DFT results

GGA-PBE gives ordered Sn0.25Si0.75O2 (Cmmm) a theoretical min. direct gap of 3.056 eV.

revPBE predicts that Sc2Ga2Al3N7 (Cm) (under biaxial strain of -1.2% in the (001) plane) has a theoretical Eg of 2.1 eV.

rev-vdW-DF2 gives Sn2PtS5Se (P3m1) an average electron effective mass of 0.38 m₀.

MACE-MPA-0 (machine-learned potential) gives LiInSn2As4 (I-4) (P = 3 GPa) a volume of 26 A^3/atom.

PBE+D3(BJ) predicts that InGaSeTe (R3m) (under biaxial strain of +1% in the (0001) plane) has a relative change in the (0001) interplanar spacing of -0.699 %.

HSE06@PBE predicts that In2GaAl2P5 (Cm) (under biaxial strain of +2.25% in the (100) plane) has a theoretical min. direct gap of 2.164 eV.

rev-vdW-DF2 predicts that ordered AlSe0.75S0.25 (Cm) (remark: doubtful) has an average electron effective mass of 0.44 m₀.

GGA-PBEsol gives double perovskite Cs2CuBiCl6 (Fm-3m) an average electron effective mass of 0.38 m₀.

PET-MAD-S 1.6 (machine-learned potential) predicts that ScInAl2N4 (P3m1) has a volume of 13 A^3/atom.

GGA-PBE gives ordered W0.5Mo0.5N (P-3m1) (under biaxial strain of +0.5% in the (0001) plane) a volume of 10 A^3/atom.

PBE+U predicts that GdCo4Sn4Ge2 (Fmm2) has a magnetic moment per atom of 0.0 μB per atom.

HSE06@PBE predicts that MgZnGe2O6 (R3) has a theoretical min. direct gap of 4.995 eV.

rev-vdW-DF2 predicts that Sn5SeTe4 (I4/mmm) has a lowest zone-center optical phonon frequency (negative if imaginary) of -62.53 1/cm.

GGA-PBEsol predicts that W2MoO9 (Cmmm) (+2% biaxial strain in the (010) plane) has a volume of 15 A^3/atom.

LDA predicts that pyrite-type MgTe2 (under biaxial strain of +0.75% in the (111) plane) has an elastic strain energy of 0.830 meV per atom and an average in-plane normal stress (+ tensile, − compressive) of 0.621 GPa.

GGA-PBEsol gives HfRuPdSi2 (I-4m2) a formation energy per atom of -0.8 eV atom⁻¹.

GGA-PBEsol gives Ta3Co8Al (R3m) (on the lattice of Ta3Ru8Al) a magnetic moment per atom of 0.5 μB per atom.

r²SCAN gives glaserite-type K3NaSe2O8 (P-3m1) a D_calc of 3.204 g/cm3, a ⟨dNN⟩ of 1.914 Å, a unit cell dimension a of 5.840 Å, a c-axis lattice parameter of 7.479 Å and a mean distance between the selenium site and the 4 closest atoms of 1.647 Å. When K3NaSe2O8 (P-3m1) is measured, a = 5.906, c = 7.552 Å (diffraction).

HSE06 gives BaSrHfTiO6 (F-43m) a theoretical min. direct gap of 3.957 eV.

CHGNet 0.3.0 (machine-learned potential) predicts that SnGeSi2N4 (I-4) (P = 8 GPa) (remark: doubtful: it relaxed to a cell whose proportions differ from the given one's by over 8%) has a volume of 12 A^3/atom.

r²SCAN gives InSnTe2 (P4/mmm) (remark: without LO-TO splitting) an ω_max(Γ) of 97 1/cm.

SevenNet-l3i5 (machine-learned potential) gives Bi2CS (Cm) (remark: doubtful: this method may have relaxed the cell to another structure than the given one) a bulk modulus B of 120 GPa.

EAM (force field) gives CsCl-type NiAl a bulk modulus B of 162 GPa. In experiments on it, the bulk modulus is 166 GPa.

PET-OMat-S (machine-learned potential) gives K3As (Fm-3m) a volume of 34 A^3/atom. In experiments on K3As (P63/mmc), the volume is 36.99 Å³/atom (diffraction).

HSEsol predicts that Hf2ZrTiS8 (P-42m) (P = 5 GPa) has a theoretical Eg of 1.4 eV.

PBEsol+U predicts that Li2MnSiO4 (Fmm2) (under biaxial strain of +1% in the (100) plane) has a magnetic moment per atom of 0.0 μB per atom.

SCAN gives AlBN2 (P3m1) a directional harmonic mean hole mass ⟨1/mh*⟩⁻¹ of 0.784 m₀.

GGA-PBE gives SrFeSO2 (P4/mmm) a D(E) averaged from about 0.2 eV below to about 0.2 eV above EF of 0.313 states/eV per atom, a spin polarization near the Fermi level of -37.74 % and a largest on-site spin moment of 2.668 μB.

GGA-PBEsol predicts that SnPtCo2O4 (C2/m) (+0.8% biaxial strain in the (001) plane) (remark: doubtful) has an elastic strain energy of 1.369 meV per atom.

MACE-MPA-0 (machine-learned potential) predicts that RuCoNi (C2/m) (remark: without LO-TO splitting) has an ω_max(Γ) of 263 1/cm.

GGA-PBE predicts that ordered Al0.5In0.5 (P4/mmm) has a D(E) averaged from about 0.2 eV below to about 0.2 eV above EF of 0.428 states/eV per atom and a Fermi velocity averaged over the Fermi surface of 14.56 10⁵ m/s.

r²SCAN predicts that rock-salt SrS (Fm-3m) (+2% uniaxial deformation along [001]) (remark: doubtful) has an average electron effective mass of 0.42 m₀.